Computed values

SnGe3S2Se2, sheet
functional: PBE
remark: doubtful
ionization energy: 4.76 eV

InGa3N4 (space group P-6m2)
functional: PBE
remark: doubtful
hole mass (harmonic mean over directions): 0.642 m_e

ZrSi4C3Ge2 (space group R3m, No. 160), under 9 GPa pressure
functional: r²SCAN+rVV10
remark: doubtful: the cells may differ in a second way, such as a distortion that only some of them made, so their differences needn't come from the stated change
volume: 13.2 Å³/atom

In4Al2As3Sb3 (space group P3m1, No. 156), uniaxially strained by +0.8% along [11-20]
functional: PET-OMat-S (machine-learned potential)
energy relative to the unstrained cell: 0.348 meV/atom
uniaxial stress, positive in tension: 0.473 GPa

Cd2ZnTe3 (space group I-4m2, No. 119), under 4 GPa pressure
functional: Stillinger-Weber (force field)
volume: 29.7 Å³/atom

Cu2SnGeO6 (space group R3, No. 146)
functional: SevenNet-l3i5 (machine-learned potential)
remark: without LO-TO splitting
highest zone-center phonon frequency: 568 cm-1

BaSrZr2O6 (space group Amm2, No. 38), (001)-plane biaxial strain: -1%
functional: MACE-MPA-0 (machine-learned potential)
volume: 14.9 Å³/atom

Ni2Ag3Cu2Ga (space group Pmmm, No. 47), under 6 GPa pressure
functional: PBE
density of states at the Fermi level: 0.287 states/eV per atom

Ti4AlN3 (space group P63/mmc)
functional: PBE
volume: 11.4 Å³/atom
measured: volume 11.33 Å³/atom (diffraction)

Zr3TiO8 (space group Amm2, No. 38)
functional: SCAN
calculated band gap: 3.07 eV

Cu2CdPbO4 (space group P4mm, No. 99)
functional: r²SCAN+rVV10
density of states within about 0.2 eV of the Fermi level: 0.274 states/eV per atom
spin polarisation near the Fermi level: -14.53 %

KLaSn2O6 (space group P4/mmm, No. 123)
functional: PBEsol
lowest optical phonon at the zone centre (negative if imaginary): 39.61 cm⁻¹

GaAlPSb (space group R3m, No. 160), (0001) in-plane biaxial strain of +2%, no out-of-plane cell relaxation
functional: PBE
energy relative to the unstrained cell: 8.764 meV/atom
mean in-plane stress, positive in tension: 2.752 GPa

PbZrO3 (space group P4mm, No. 99)
functional: PBEsol
energy relative to the Pm-3m structure: -46.46 meV/atom

HfNbC2 (space group P4/mmm), +4.5% biaxial strain in the (001) plane
functional: LDA
calculated band gap: 0.00 eV

WReS2Te2 (space group P-6m2)
functional: MS2
density of states within about 0.2 eV of the Fermi level: 0.384 states/eV per atom

CdHgBe2S4 (space group P3m1, No. 156)
functional: PBE+rVV10L
calculated smallest direct gap: 0.814 eV

TiSiC2 (space group P3m1, No. 156), (0001)-plane biaxial strain: -1.2%
functional: GLLB-SC
remark: doubtful
mean electron effective mass: 0.42 m_e

IrPtSi2 (space group Pmn21, No. 31)
functional: PBEsol
density of states within about 0.2 eV of the Fermi level: 0.130 states/eV per atom

LiZnAuSn (space group F-43m, No. 216), under 1.5 GPa pressure
functional: LDA
density of states within about 0.2 eV of the Fermi level: 0.216 states/eV per atom
mean Fermi velocity: 11.01 10⁵ m/s

WPBr (space group P-6m2, No. 187)
functional: PBE+D3(BJ)
volume: 17.7 Å³/atom

PdCuPtSn (space group F-43m, No. 216)
functional: PBE
density of states within about 0.2 eV of the Fermi level: 0.414 states/eV per atom
mean Fermi velocity: 8.467 10⁵ m/s

LiLaSn2O6 (space group I-42m, No. 121)
functional: PBE
formation energy: -2.00 eV/atom

4H-SiC (space group P63mc, No. 186), initial symmetry P63mc
functional: GFN1-xTB (tight binding)
bulk modulus: 204 GPa
measured: bulk modulus 220 GPa (4H, 300 K, adiabatic, from measured elastic constants)